First-principles data

When a (210)-oriented surface of cubic AgAlCl6Cs2 [No. 225] is calculated with DFT-r2SCAN, the ionisation energy is 6.2 eV. When monoclinic O8Ta2Zn3 [No. 15] is calculated with DD-r2SCANH with spin-orbit coupling, the calculated E_gap is 6.5 eV. In the lab, it shows a band gap of 4.5 eV (powder, UV-Vis diffuse reflectance). When La4PtTe3 [Cmmm] is calculated with DFT-r2SCAN, the heat of formation is -1.7 eV atom⁻¹. We ran DFT-r2SCAN on triclinic N2O11Zr7 [No. 1] and found that its static k value is 31.